| Crystal | Symmetry | System | Theory | Remark | Result | measured |
|---|---|---|---|---|---|---|
| Sc₂B₂Se | R-3m | (0001) facet | r2SCAN | - | surface energy 1.30 J/m² | - |
| Y₄ZnS₃ | Pm-3m | (100) facet | r2SCAN | - | surface energy 0.79 J/m² | - |
| Ni₅Al₄Ge | R-3m | - | r2SCAN | - | net magnetic moment 0.00 μB per atom | - |
| YZr₂N₃ | I4/mmm | - | r2SCAN | - | density 6.77 g/cm³; energy above competing phases 46 meV/atom; cohesive energy 6.90 eV/atom; states at Fermi level 0.25 per eV per atom | - |
| LaSc₂O₄ | Cmcm | - | r2SCAN | - | density 5.46 g/cm³; cohesive energy 6.93 eV/atom; states at Fermi level 0.196 per eV per atom | - |
| ternary skutterudite Ge₃Ir₂Se₃ | - | - | HSE06 | - | theoretical least direct gap 1.40 eV | - |
| PdPt7S8 | P-4 | - | HSE06 | - | theoretical least direct gap 1.20 eV; density 10.49 g/cm³; energy above competing phases 48 meV/atom | - |
| Ca₂CdSb₂ | Cmc2₁ | - | r²SCAN+rVV10 | - | shear modulus 24 GPa; Young's modulus 59 GPa | - |
| Ba₅O₄ | I4/mmm | - | optB86b-vdW | - | density 5.85 g/cm³; energy above competing phases 51 meV/atom; states at Fermi level 0.40 per eV per atom | - |
| SrMn₂O₃ | Cmc2₁ | - | r²SCAN+U | - | formation energy -2.31 eV per atom | - |
| GdRuZnB₆ | Pbam | temperature: 300 | r2SCAN | without scattering by spins | lattice thermal conductivity in its best direction at 300 K by the Boltzmann equation in r2SCAN 12.84 W/(m K); mean lattice thermal conductivity with one isotope of each element at 300 K by the Boltzmann equation in r2SCAN 9.46 W/(m K); lattice thermal conductivity along a at 300 K by the Boltzmann equation in r2SCAN 6.63 W/(m K); lattice thermal conductivity along b at 300 K by the Boltzmann equation in r2SCAN 5.14 W/(m K); lattice thermal conductivity along c at 300 K by the Boltzmann equation in r2SCAN 12.84 W/(m K) | - |
| Co₃Mn₃Ge₂Te₄ | P-6m2 | - | PBEsol | - | density 7.56 g/cm³; energy above competing phases 78 meV/atom; states at Fermi level 0.74 per eV per atom | - |
| CoNi₄Be₈ | P2/m | - | r2SCAN | - | density 5.48 g/cm³; energy above competing phases 49 meV/atom; cohesive energy 4.45 eV/atom; states at Fermi level 0.32 per eV per atom | - |
| NbRhGe | F-43m | - | r²SCAN+rVV10, Reuss's bound at 300 K | - | Reuss bulk modulus at 300 K by r2SCAN 189.7 GPa | - |
| beta-RhBi₂ | - | - | isotropic Eliashberg theory in r²SCAN | - | superconducting temperature by isotropic Eliashberg theory 0.0 K | RhBi2 (phase not stated): superconducting temperature = 2.8 K (half of normal resistance lost) |
| CaBeSi | P6₃/mmc | (10-13) facet | r2SCAN | - | surface energy 1.24 J/m² | - |
| In₂Se₃ | R3m | - | r2SCAN | - | shear modulus 13 GPa; Young's modulus 34 GPa | - |
| Nb₂Zn₅Al | P4/mmm | spin-orbit: if heavy | phonons alone in r²SCAN, at 300 K | - | phonon-limited resistivity at 300 K in r2SCAN, with any correction for spin-orbit coupling 9.71 μΩ cm; mean free path of electrons at 300 K in r2SCAN, with any correction for spin-orbit coupling 18.2 nm | - |
| Mo₂O₃ | Pbcn | temperature: 300 | HSE06 | without scattering by spins | lattice thermal conductivity in its best direction at 300 K by the Boltzmann equation in HSE06 11.89 W/(m K); mean lattice thermal conductivity with one isotope of each element at 300 K by the Boltzmann equation in HSE06 11.57 W/(m K); lattice thermal conductivity along a at 300 K by the Boltzmann equation in HSE06 11.89 W/(m K); lattice thermal conductivity along b at 300 K by the Boltzmann equation in HSE06 10.70 W/(m K); lattice thermal conductivity along c at 300 K by the Boltzmann equation in HSE06 10.77 W/(m K) | - |
| CsZnInTe₃ | C2/c | (110) facet | r2SCAN | - | surface energy 0.26 J/m² | - |
| Be2NiO3 | Cmc21 | - | r2SCAN | without scattering by spins | lattice thermal conductivity along a at 300 K by the Boltzmann equation in r2SCAN 12.83 W/(m K); lattice thermal conductivity along b at 300 K by the Boltzmann equation in r2SCAN 14.65 W/(m K); lattice thermal conductivity along c at 300 K by the Boltzmann equation in r2SCAN 22.71 W/(m K); mean lattice thermal conductivity with one isotope of each element at 300 K by the Boltzmann equation in r2SCAN 16.96 W/(m K); lattice thermal conductivity in its best direction at 300 K by the Boltzmann equation in r2SCAN 22.71 W/(m K) | - |
| LaHoTi₂O₅S₂ | I4mm | (100) facet | r2SCAN | - | surface energy 1.03 J/m² | - |
| Y₂MnTe₇ | Cmcm | - | r²SCAN+rVV10 | - | contrast of the reflectance between polarisations at 633 nm 44 points | - |
| Ta5Sb4 | I4/m | - | r2SCAN | - | volume 21.1 Å³ per atom | volume = 20.62 Å³/atom (293 K, diffraction) |
| Y₂Si₇O₂ | R-3m | - | HSE06 | - | theoretical band gap 1.20 eV | - |
| Sn₅Ge | Ccce | - | HSE06 | - | theoretical band gap 0.55 eV | - |
| HfTi₃O₈ | P2 | - | HSE06 | - | theoretical band gap 4.41 eV | - |
| Zn₇Al₂O₁₄H₁₄Br₆F₄ | P-1 | - | r²SCAN+rVV10 | - | shear modulus 11 GPa; Young's modulus 30 GPa | - |
| W2AsTe4 | P-3m1 | - | r²SCAN+rVV10 | - | formation energy -0.07 eV per atom | - |
| MgPtO₃ | R3c | - | r2SCAN | - | density 8.46 g/cm³; energy above competing phases 21 meV/atom; cohesive energy 4.76 eV/atom | - |
| SnGe5O12 | P-31m | (10-13) surface | r2SCAN | may be polar | surface energy 1.62 J/m² | - |
| Ba₂HfS₄ | I4/mmm | - | DD-r²SCANH with spin-orbit coupling | - | theoretical band gap 2.04 eV | - |